In1 Te1 (space group R3m), -3% biaxial strain in the (0001) plane
functional: PBEsol on HSE06 bands + SOC
μ_n (directional avg., T = 300 K): 222.3 cm2/V·s
electron mobility at room temperature averaged over directions in the strained plane: 193.4 cm2/V·s
electron mobility μ_e normal to the strain plane at room temperature: 280.1 cm2/V·s
Tr(μ_h)/3 at room temperature: 199.9 cm2/V·s
hole mobility at room temperature averaged over directions in the strained plane: 80.23 cm2/V·s
hole drift mobility perpendicular to the plane of strain (T = 300 K): 439.1 cm2/V·s
observed: In1 Te1 (I4/mcm): hole mobility = 21 cm²/(V s) (polycrystal, 6.8e+19 carriers per cm³, 295 K, Hall mobility, Hall effect and resistivity)

SiGe (space group Pmma)
functional: PBEsol on HSE06 bands + SOC
remark: doubtful
μ_n (directional avg., T = 300 K): 637.6 cm2/V·s
Tr(μ_h)/3 at room temperature: 2575 cm2/V·s

H1 Mg2 P1 (space group R-3m)
functional: PBEsol on HSE06 bands + SOC
μ_n (directional avg., T = 300 K): 125.2 cm2/V·s
electron mobility perpendicular to the c axis at room temperature: 131.3 cm2/V·s
mobility of electrons parallel to the c axis at room temperature: 113.0 cm2/V·s
Tr(μ_h)/3 at room temperature: 24.52 cm2/V·s
in-plane (ab) hole mobility at room temperature: 36.76 cm2/V·s
μ_h along c at room temperature: 0.036 cm2/V·s

MgTe (space group F-43m), +1.6% biaxial strain in the (001) plane
functional: PBEsol on HSE06 bands + SOC
μ_n (directional avg., T = 300 K): 429.4 cm2/V·s
electron mobility at room temperature averaged over directions in the strained plane: 430.6 cm2/V·s
electron mobility μ_e normal to the strain plane at room temperature: 427.0 cm2/V·s
Tr(μ_h)/3 at room temperature: 39.00 cm2/V·s
hole mobility at room temperature averaged over directions in the strained plane: 33.73 cm2/V·s
hole drift mobility perpendicular to the plane of strain (T = 300 K): 49.56 cm2/V·s

Y2SSe2 (space group Immm), +3% biaxial strain in the (100) plane
functional: PBEsol on HSE06 bands + SOC
μ_n (directional avg., T = 300 K): 43.56 cm2/V·s
electron mobility at room temperature averaged over directions in the strained plane: 29.55 cm2/V·s
electron mobility μ_e normal to the strain plane at room temperature: 71.56 cm2/V·s
Tr(μ_h)/3 at room temperature: 49.06 cm2/V·s
hole mobility at room temperature averaged over directions in the strained plane: 33.09 cm2/V·s
hole drift mobility perpendicular to the plane of strain (T = 300 K): 80.99 cm2/V·s

C3 Ge1 Si4 (space group I-42m), +0.8% uniaxial strain along [001]
functional: PBEsol on HSE06 bands + SOC
remark: doubtful
μ_n (directional avg., T = 300 K): 3213 cm2/V·s
electron mobility along the stress direction at room temperature: 4390 cm2/V·s
average electron mobility perpendicular to the stress at room temperature: 2625 cm2/V·s
Tr(μ_h)/3 at room temperature: 197.5 cm2/V·s
hole mobility parallel to the applied stress at room temperature: 139.7 cm2/V·s
300 K mobility of holes averaged over directions perpendicular to the stress: 226.5 cm2/V·s

Al2 As1 B1 P2 (space group I-4m2), -2.4% biaxial strain in the (001) plane
functional: PBEsol on HSE06 bands + SOC
μ_n (directional avg., T = 300 K): 444.7 cm2/V·s
electron mobility at room temperature averaged over directions in the strained plane: 488.7 cm2/V·s
electron mobility μ_e normal to the strain plane at room temperature: 356.6 cm2/V·s
Tr(μ_h)/3 at room temperature: 384.7 cm2/V·s
hole mobility at room temperature averaged over directions in the strained plane: 400.8 cm2/V·s
hole drift mobility perpendicular to the plane of strain (T = 300 K): 352.3 cm2/V·s

Ga1 In1 N2 (space group R3m), +2% biaxial strain in the (0001) plane
functional: PBEsol on HSE06 bands + SOC
μ_n (directional avg., T = 300 K): 3171 cm2/V·s
electron mobility at room temperature averaged over directions in the strained plane: 3192 cm2/V·s
electron mobility μ_e normal to the strain plane at room temperature: 3130 cm2/V·s
Tr(μ_h)/3 at room temperature: 75.92 cm2/V·s
hole mobility at room temperature averaged over directions in the strained plane: 96.12 cm2/V·s
hole drift mobility perpendicular to the plane of strain (T = 300 K): 35.53 cm2/V·s

Mg1 O2 Zn1 (space group R3m), +1.2% biaxial strain in the (10-10) plane
functional: PBEsol on HSE06 bands + SOC
μ_n (directional avg., T = 300 K): 237.5 cm2/V·s
electron mobility at room temperature averaged over directions in the strained plane: 242.6 cm2/V·s
electron mobility μ_e normal to the strain plane at room temperature: 227.3 cm2/V·s

CuAu-ordered GaAlN₂
functional: PBEsol on HSE06 bands + SOC
μ_n (directional avg., T = 300 K): 1108 cm2/V·s
electron mobility perpendicular to the c axis at room temperature: 1183 cm2/V·s
mobility of electrons parallel to the c axis at room temperature: 956.8 cm2/V·s
Tr(μ_h)/3 at room temperature: 69.88 cm2/V·s
in-plane (ab) hole mobility at room temperature: 74.22 cm2/V·s
μ_h along c at room temperature: 61.20 cm2/V·s
observed: Al0.5Ga0.5N (alloy, P63mc): electron mobility = 33.6 cm²/(V s) (film, doped, 1.4e+18 carriers per cm³, 295 K, Hall mobility, van der Pauw Hall effect); Al0.5Ga0.5N (alloy, wurtzite, P63mc): hole mobility = 2.7 cm²/(V s) (film, 2.2e+17 carriers per cm³, p-type, Mg-doped, on AlN/sapphire template)

PtS (space group P42/mmc), -3% biaxial strain in the (100) plane
functional: PBEsol on HSE06 bands + SOC
μ_n (directional avg., T = 300 K): 364.8 cm2/V·s
electron mobility at room temperature averaged over directions in the strained plane: 392.5 cm2/V·s
electron mobility μ_e normal to the strain plane at room temperature: 309.4 cm2/V·s

zincblende MgSe
functional: PBEsol on HSE06 bands + SOC
μ_n (directional avg., T = 300 K): 313.7 cm2/V·s
Tr(μ_h)/3 at room temperature: 15.13 cm2/V·s